Simulation summary

spessartine (Mn3Al2Si3O12)
functional: r2SCAN+U+rVV10
site magnetic moment (max.): 4.35 Bohr magnetons
magnetisation μ_0M: 0.00 T
energetic preference for ferromagnetism over the lowest-lying alternative ordering: -4 meV per magnetic atom

NaV2F6 in Pmn2_1
functional: r2SCAN+U
site magnetic moment (max.): 2.11 Bohr magnetons
magnetisation μ_0M: 0.51 T
energetic preference for ferromagnetism over the lowest-lying alternative ordering: 7.7 meV per magnetic atom

Sr2MnTeO6 in Fm-3m
functional: r2SCAN+U
site magnetic moment (max.): 4.13 Bohr magnetons
magnetisation μ_0M: 0.00 T
energetic preference for ferromagnetism over the lowest-lying alternative ordering: -44 meV per magnetic atom

LaCeAsTe in P2_1/m
functional: GGA-PBE
site magnetic moment (max.): 0.90 Bohr magnetons
magnetisation μ_0M: 0.10 T
unsigned degree of spin polarisation at E_F: 67 %
energetic preference for ferromagnetism over the lowest-lying alternative ordering: 1 meV per magnetic atom

LaMn2AsF4 in R3m
functional: r2SCAN+U
remark: the magnetic order is undecided
site magnetic moment (max.): 4.01 Bohr magnetons
magnetisation μ_0M: 0.70 T
unsigned degree of spin polarisation at E_F: 47 %
energetic preference for ferromagnetism over the lowest-lying alternative ordering: 1 meV per magnetic atom

GdLuAl4 in F-43m
functional: r²SCAN
site magnetic moment (max.): 7.34 Bohr magnetons
magnetisation μ_0M: 0.77 T
unsigned degree of spin polarisation at E_F: 23 %
energetic preference for ferromagnetism over the lowest-lying alternative ordering: 41 meV per magnetic atom

Rb2Co2O5 in Cmc2_1
functional: r2SCAN+U
site magnetic moment (max.): 2.78 Bohr magnetons
magnetisation μ_0M: 0.00 T
energetic preference for ferromagnetism over the lowest-lying alternative ordering: -419 meV per magnetic atom

MnCo4Al3 in Im-3m
functional: r²SCAN
site magnetic moment (max.): 3.08 Bohr magnetons
magnetisation μ_0M: 0.55 T
unsigned degree of spin polarisation at E_F: 30 %
energetic preference for ferromagnetism over the lowest-lying alternative ordering: 22 meV per magnetic atom

L10 iron palladium
functional: r²SCAN
site magnetic moment (max.): 3.26 Bohr magnetons
magnetisation μ_0M: 1.49 T
unsigned degree of spin polarisation at E_F: 59 %
energetic preference for ferromagnetism over the lowest-lying alternative ordering: 88 meV per magnetic atom
experiment: ordered moment = 3.01 μB (for Fe, extrapolated from room temperature to 0 K, by neutron diffraction); FePd (L1_0, P4/mmm): saturation magnetisation = 1.37 T (298 K)

Fe3Al2Cr3O12 in R3
functional: r²SCAN
site magnetic moment (max.): 3.79 Bohr magnetons
energetic preference for ferromagnetism over the lowest-lying alternative ordering: -168 meV per magnetic atom

Ag2MnGaO4 in C2/m
functional: r²SCAN
site magnetic moment (max.): 3.24 Bohr magnetons
magnetisation μ_0M: 0.00 T
energetic preference for ferromagnetism over the lowest-lying alternative ordering: -53 meV per magnetic atom

KLaFe2O6 in P4/mmm
functional: r²SCAN
site magnetic moment (max.): 3.12 Bohr magnetons
magnetisation μ_0M: 0.00 T
unsigned degree of spin polarisation at E_F: 0.0 %
energetic preference for ferromagnetism over the lowest-lying alternative ordering: -29 meV per magnetic atom

ThScSi in I4/mmm
functional: r²SCAN
site magnetic moment (max.): 0.28 Bohr magnetons
magnetisation μ_0M: 0.11 T
unsigned degree of spin polarisation at E_F: 24 %
energetic preference for ferromagnetism over the lowest-lying alternative ordering: 3 meV per magnetic atom

Li6NiN3 in Cm
functional: r²SCAN
site magnetic moment (max.): 0.44 Bohr magnetons
magnetisation μ_0M: 0.00 T
energetic preference for ferromagnetism over the lowest-lying alternative ordering: -57 meV per magnetic atom

Pa2VO6 in C2/m
functional: r2SCAN+rVV10
site magnetic moment (max.): 2.11 Bohr magnetons
magnetisation μ_0M: 0.00 T
unsigned degree of spin polarisation at E_F: 0.0 %
energetic preference for ferromagnetism over the lowest-lying alternative ordering: -6 meV per magnetic atom

Ti6O3Te4I2 in Immm
functional: r2SCAN+D4
site magnetic moment (max.): 0.92 Bohr magnetons
magnetisation μ_0M: 0.00 T
unsigned degree of spin polarisation at E_F: 23 %

EuTiF6 in Fm-3m
functional: r²SCAN
site magnetic moment (max.): 6.52 Bohr magnetons
magnetisation μ_0M: 0.53 T
energetic preference for ferromagnetism over the lowest-lying alternative ordering: 17 meV per magnetic atom

GaWCl6 in P2_1/m
functional: r2SCAN+U+rVV10
site magnetic moment (max.): 1.89 Bohr magnetons
magnetisation μ_0M: 0.00 T
energetic preference for ferromagnetism over the lowest-lying alternative ordering: -48 meV per magnetic atom

FeTiGeO5 in Cc
functional: r2SCAN+U
site magnetic moment (max.): 3.47 Bohr magnetons
magnetisation μ_0M: 0.00 T
energetic preference for ferromagnetism over the lowest-lying alternative ordering: -5 meV per magnetic atom

KMnO2 in Cmc2_1
functional: r2SCAN+U+rVV10
site magnetic moment (max.): 3.33 Bohr magnetons
magnetisation μ_0M: 0.00 T
energetic preference for ferromagnetism over the lowest-lying alternative ordering: -42 meV per magnetic atom

strontium chromite in P4/mmm
functional: r2SCAN+U
site magnetic moment (max.): 1.62 Bohr magnetons
magnetisation μ_0M: 0.00 T
energetic preference for ferromagnetism over the lowest-lying alternative ordering: -58 meV per magnetic atom
experiment: SrCrO3 (tetragonal perovskite, P4/mmm): ordered moment = 0.8 μB (for Cr, minority tetragonal phase)

Rb2CoPdF6 in Fm-3m
functional: r2SCAN+U
site magnetic moment (max.): 2.58 Bohr magnetons
magnetisation μ_0M: 0.08 T
energetic preference for ferromagnetism over the lowest-lying alternative ordering: -143 meV per magnetic atom

Ti2CoH8 in I4/mmm
functional: r²SCAN
site magnetic moment (max.): 1.43 Bohr magnetons
magnetisation μ_0M: 0.00 T
unsigned degree of spin polarisation at E_F: 0.0 %
energetic preference for ferromagnetism over the lowest-lying alternative ordering: -67 meV per magnetic atom

LiMnO2 in I41/amd
functional: r2SCAN+U
site magnetic moment (max.): 3.45 Bohr magnetons
magnetisation μ_0M: 0.00 T
unsigned degree of spin polarisation at E_F: 0.0 %
energetic preference for ferromagnetism over the lowest-lying alternative ordering: -10.4 meV per magnetic atom
experiment: LiMnO2 (Pmmn): ordered moment = 3.69 μB (for Mn, 11 K, neutron powder diffraction)